Calculations on CdCl2 (space group R-3m) (uniaxial strain ∥ [11-20]: -1%) with PBE+D3(BJ) yield a calculated Eg^dir of 3.640 eV. Experimentally, unstrained CdCl2 (R-3m) has a band gap of 6.4 eV (single crystal, near-normal-incidence reflectance).
Calculations on InTe (space group P63/mmc) (+1.6% uniaxial strain along [11-20], other dimensions held) with DFT-LDA (remark: doubtful: the gap is so narrow that the bands may be crossed or inverted) yield a calculated Eg^dir of 0.133 eV. Experiment gives InTe (P63/mmc) a band gap of 2.1 eV (film, 1 layer, scanning tunnelling spectroscopy).
With HSE03, we obtain for BaGeMoO6 (space group P312) a calculated Eg^dir of 2.702 eV.
With HSE06 hybrid DFT, we obtain for α-GeS a calculated Eg^dir of 1.749 eV. Experiment gives it a smallest direct gap of 1.7 eV (single crystal, 20 K, photoreflectance).
Calculations on GeSi (space group Pmm2) with GW (G0W0 from PBE) yield a calculated Eg^dir of 1.101 eV.
Calculations on CaLaNa3Se4 (space group P-43m) with GGA-PBEsol yield a calculated Eg^dir of 2.551 eV.
With PBE+D3(BJ), we obtain for I2MgO6 (space group P3) ((0001) plane strained biaxially by +1.6%, remaining dimensions unchanged) a calculated Eg^dir of 3.553 eV.
With GGA-PBEsol, we obtain for HfGeSi4N8 (space group Pm) a calculated Eg^dir of 2.887 eV.